Simulation summary

DFT-r2SCAN gives WMoRu₅Ir (No. 38) a lattice constant a of 4.346 Å, a lattice constant b of 5.483 Å, a lattice constant c of 9.487 Å, a density of 14.36 g/cm³ and a mean distance to the nearest neighbour of 2.681 Å. DFT-PBE gives La₂CrO₆ (No. 121) (-0.5% biaxial strain in the (001) plane) a lattice constant a of 4.277 Å, a lattice constant c of 15.69 Å, a density of 4.926 g/cm³, a mean distance to the nearest neighbour of 1.998 Å, a shortest distance from La to its first shell of neighbours of 2.429 Å and a longest distance from La to its first shell of neighbours of 2.463 Å. Experiment gives unstrained Ge3N4 (P63/m) a = 8.038, c = 3.074 Å (powder). Experiment gives unstrained Ge3N4 (hexagonal) a density of 5.25 g/cm³ (powder, 298 K). DFT-PBE predicts that β-Ge₃N₄ (No. 176) (-1% uniaxial strain along [0001]) has a lattice constant a of 8.138 Å, a lattice constant c of 3.080 Å, a density of 5.149 g/cm³, a mean distance to the nearest neighbour of 1.847 Å, a shortest distance from N to its first shell of neighbours of 1.847 Å and a longest distance from N to its first shell of neighbours of 1.863 Å. In the lab, TiSi (Pnma) shows a = 6.55, b = 3.64, c = 4.99 Å (published cell of synthetic TiSi, on the paper's own axes). In the lab, TiSi (Pnma) at ambient pressure shows a density of 4.21 g/cm³ (X-ray). DFT-PBE gives B27 TiSi (at 6 GPa) a lattice constant a of 6.428 Å, a lattice constant b of 3.608 Å, a lattice constant c of 4.950 Å, a density of 4.395 g/cm³, a mean distance to the nearest neighbour of 2.458 Å and a shortest distance from Si to its first shell of neighbours of 2.379 Å. DFT-PBEsol gives MoSiC₂ (No. 160) a lattice constant a of 3.091 Å, a lattice constant c of 16.65 Å, a density of 5.353 g/cm³ and a mean distance to the nearest neighbour of 1.924 Å. DFT-PBE predicts that Mn2Ni4InSb (R-3m) (+1% biaxial strain in the (0001) plane) has a lattice constant a of 4.332 Å, a lattice constant c of 20.86 Å, a density of 8.541 g/cm³, a mean distance to the nearest neighbour of 2.592 Å, a shortest distance from Mn to its first shell of neighbours of 2.590 Å and a longest distance from Mn to its first shell of neighbours of 3.082 Å. When LiCdVF6 (P-31c) is measured, a = 5.131, c = 9.52 Å (LiCaAlF6 type). PBE+U gives LiCdVF₆ (No. 163) a lattice constant a of 5.236 Å and a lattice constant c of 9.727 Å. DFT-PBE gives Ti2WMoSi4 (Pm) (+3% biaxial strain in the (001) plane) a lattice constant a of 5.008 Å, a lattice constant b of 4.160 Å, a lattice constant c of 5.804 Å, a density of 6.703 g/cm³, a mean distance to the nearest neighbour of 2.573 Å and a shortest distance from Mo to its first shell of neighbours of 2.566 Å.